Formula; Symmetry; Case; Method; Computed minimum direct band gap [eV]; measured
ordered WS1.5Se0.5; Cm; two-dimensional crystal, 2-layer slab; HSE06@PBE; 1.878; -
γ-InSe; R3m; sheet, 3 layers; LDA; 0.666; bulk InSe (rhombohedral, R3m): smallest direct gap 1.35 eV
cinnabar-type mercury(II) telluride; -; -; HSE06@PBE; 1.323; HgTe (F-43m): band gap 0 eV (a semimetal, at an unstated temperature)
ordered GaTe0.5Se0.5; P63mc; -; LDA; 0.387; GaTe0.5Se0.5 (alloy, monoclinic, C2/m): band gap 1.8 eV (nanostructure, photoluminescence)